First-principles data

* CsCl-type rubidium iodide: DFT-PBEsol average volume per atom 41.2 Å3/atom; vs lab value: RbI (Fm-3m): volume = 49.47 Å³/atom (diffraction)
* W3MoO12 (I4mm), (001) in-plane biaxial strain of -1%: PET-OMAD-S (machine-learned potential) average volume per atom 13.8 Å3/atom
* NiSbTe4 (P2/m): DFT (LDA) average volume per atom 26.0 Å3/atom
* Mg2HfNbO6 (P4/mmm): DFT (r2SCAN) average volume per atom 12.9 Å3/atom
* Ti3VSi4 (Pmmm), ε_[100] = +1.2%, uniaxial: PET-OMat-S (machine-learned potential) average volume per atom 14.3 Å3/atom
* Ni2Cu5 (R-3m), -2.4% biaxial strain in the (0001) plane: SevenNet-0 (machine-learned potential) average volume per atom 11.1 Å3/atom
* Hg3SSe2 (I-4m2): DFT-PBE average volume per atom 29.7 Å3/atom
* CsNdO2 (I41/amd): DFT-PBE average volume per atom 21.3 Å3/atom; vs lab value: CsNdO2 (P63/mmc): volume = 20.03 Å³/atom (diffraction)
* TiCrC2 (R-3m), -1.6% biaxial strain in the (0001) plane: PET-MAD-S 1.6 (machine-learned potential) average volume per atom 9.0 Å3/atom
* Pb2HfTiO6 (I4/m): DFT-PBEsol average volume per atom 12.8 Å3/atom
* ZrTiN2 (P-6m2): DFT (LDA) average volume per atom 10.3 Å3/atom
* Sn4SiC3 (Pmm2), pressurized to 0.5 GPa: rVV10 average volume per atom 19.3 Å3/atom
* Zn6SSe5 (P3m1): DFT-PBEsol average volume per atom 21.9 Å3/atom
* Pb5SeTe4 (I4/mmm): rev-vdW-DF2 average volume per atom 35.0 Å3/atom
* FeNiO2 (C2/m), ε_[010] = +1%, uniaxial: RPBE average volume per atom 9.9 Å3/atom
* Nb2S5 (I4/mmm), pressurized to 7.5 GPa: DFT-PBEsol average volume per atom 23.3 Å3/atom
* AgCd2CCl (P4/mmm): DFT-PBE average volume per atom 18.9 Å3/atom
* CuSe (F-43m): DFT-PBEsol average volume per atom 19.8 Å3/atom; vs lab value: CuSe (P63/mmc): volume = 19.31 Å³/atom (diffraction)
* YGa2N3 (Cmcm): DFT-PBE average volume per atom 11.8 Å3/atom
* PbSn2Se3 (P-3m1): PET-MAD-S 1.6 (machine-learned potential) average volume per atom 28.2 Å3/atom
* HfSnO4 (P21212): PET-OMat-S (machine-learned potential) average volume per atom 12.4 Å3/atom
* Ga3AlO6 (Cm), ε_[001] = -0.75%, uniaxial: DFT-PBE average volume per atom 10.6 Å3/atom
* Ga2AsCl (Pmn21): DFT (LDA) average volume per atom 20.4 Å3/atom
* SnSi2 (Fm-3m): DFT-PBEsol average volume per atom 22.6 Å3/atom
* MnPt2CoB2 (Cm), (001) in-plane biaxial strain of +1.2%: SevenNet-l3i5 (machine-learned potential) average volume per atom 11.1 Å3/atom
* CuRh2N2Cl2 (R3m), (11-20) in-plane biaxial strain of +2.25%: PET-OMAD-S (machine-learned potential) average volume per atom 14.1 Å3/atom
* alpha-germanium selenide (Pnma): rVV10 average volume per atom 24.9 Å3/atom; vs lab value: volume = 22.91 Å³/atom (diffraction)
* MgSn2Cd2S5 (Imm2), (010) in-plane biaxial strain of -0.8%: DFT (LDA) average volume per atom 20.3 Å3/atom
* rock-salt scandium arsenide (Fm-3m): DFT (LDA) average volume per atom 19.2 Å3/atom; vs lab value: volume = 20.39 Å³/atom (diffraction)
* Mg6S4SeTe (P3m1): DFT-PBE average volume per atom 25.9 Å3/atom
* Dy3Fe12Pd8Si6 (Fm-3m): DFT-PBE average volume per atom 14.7 Å3/atom
* FeMnCdPb (P4mm), pressurized to 4.5 GPa: MACE-MPA-0 (machine-learned potential) average volume per atom 17.4 Å3/atom